When ideal β-cristobalite GeO2 (Fd-3m) (at 1.5 GPa) is calculated with DFT-PBE, the a-axis lattice constant is 7.960 Å, the calculated density is 2.756 g cm⁻³, the average nearest-neighbor distance is 1.723 Å and the ⟨d⟩ from the Ge site to its 4 NNs is 1.723 Å. In experiments on GeO2 (phase not stated) at ambient pressure, the density is 4.228 g/cm³ (given as specific gravity). We ran PBE+U on monoclinic strontium cobalt iron fluoride (Sr2CoFeF9) (P21) and found that its a-axis lattice constant is 5.710 Å, its b-axis length is 7.528 Å, its c-axis lattice parameter is 8.690 Å and its lattice parameter β (conventional cell) is 92.70 °. When cubic ordered SrHf0.5Ti0.5O3 (Fm-3m) is calculated with DFT-PBE, the a-axis lattice constant is 8.094 Å, the calculated density is 6.232 g cm⁻³, the average nearest-neighbor distance is 2.160 Å, the distance from titanium to the closest atom in its first coordination shell is 1.971 Å and the longest Ti bond length in the first coordination shell is 1.971 Å. We ran DFT-PBE on orthorhombic Mn-Fe-Co compound MnFe2Co2 (Fmmm) (-1% biaxial strain parallel to (001)) and found that its a-axis lattice constant is 2.764 Å, its b-axis length is 3.962 Å, its c-axis lattice parameter is 20.21 Å, its calculated density is 8.537 g cm⁻³, its average nearest-neighbor distance is 2.415 Å and its distance from manganese to the closest atom in its first coordination shell is 2.415 Å. When rhombohedral GeHfCSn (R3m) (at 1 GPa) is calculated with DFT-PBEsol, the a-axis lattice constant is 3.668 Å, the c-axis lattice parameter is 20.88 Å, the calculated density is 7.822 g cm⁻³, the average nearest-neighbor distance is 2.292 Å, the distance from hafnium to the closest atom in its first coordination shell is 2.188 Å and the longest Hf bond length in the first coordination shell is 2.188 Å. When orthorhombic PdNiGeSi (Pmc21) (uniaxially strained by -2.4% along [100]) is calculated with DFT (LDA), the a-axis lattice constant is 3.334 Å, the b-axis length is 5.970 Å, the c-axis lattice parameter is 5.428 Å, the calculated density is 8.172 g cm⁻³, the average nearest-neighbor distance is 2.334 Å and the distance from silicon to the closest atom in its first coordination shell is 2.314 Å. We ran DFT-PBEsol on monoclinic Ni-Cu-In-Bi compound Ni3Cu3InBi (Pm) (-0.5% biaxial strain parallel to (001)) and found that its a-axis lattice constant is 4.872 Å, its b-axis length is 4.200 Å, its c-axis lattice parameter is 5.318 Å, its calculated density is 10.54 g cm⁻³, its average nearest-neighbor distance is 2.554 Å and its distance from indium to the closest atom in its first coordination shell is 2.648 Å. We ran DFT-PBEsol on K6MnTe4 (P63mc) (spins alternating (0001) planes) and found that its a-axis lattice constant is 10.84 Å, its c-axis lattice parameter is 8.299 Å, its calculated density is 3.148 g cm⁻³ and its average nearest-neighbor distance is 3.129 Å. Experiment gives K6MnTe4 (P63mc) a = 10.911, c = 8.387 Å (diffraction). When TaMoS4 (P-6m2) (+3% biaxial strain in the (0001) plane) is calculated with PBE+D3(BJ), the a-axis lattice constant is 3.324 Å, the c-axis lattice parameter is 11.91 Å, the calculated density is 5.902 g cm⁻³, the average nearest-neighbor distance is 2.457 Å, the distance from tantalum to the closest atom in its first coordination shell is 2.472 Å and the longest Ta bond length in the first coordination shell is 2.472 Å. When hexagonal niobium phosphide (Nb5P6) (P63/mcm) (+0.75% biaxial strain parallel to (0001)) is calculated with DFT-PBEsol, the a-axis lattice constant is 6.053 Å, the c-axis lattice parameter is 11.47 Å, the calculated density is 5.936 g cm⁻³, the average nearest-neighbor distance is 2.490 Å, the distance from niobium to the closest atom in its first coordination shell is 2.490 Å and the longest Nb bond length in the first coordination shell is 2.576 Å. When monoclinic Au2BiAsO8 (C2) (uniaxially strained by +3% along [100]) is calculated with DFT-PBE, the a-axis lattice constant is 8.720 Å, the b-axis length is 7.064 Å, the c-axis lattice parameter is 6.723 Å, the calculated density is 6.481 g cm⁻³, the average nearest-neighbor distance is 1.924 Å and the distance from arsenic to the closest atom in its first coordination shell is 1.790 Å. We ran DFT-r2SCAN on trigonal In-Sn compound InSn (P3m1) and found that its a-axis lattice constant is 3.298 Å, its c-axis lattice parameter is 11.43 Å, its calculated density is 7.201 g cm⁻³ and its average nearest-neighbor distance is 3.298 Å.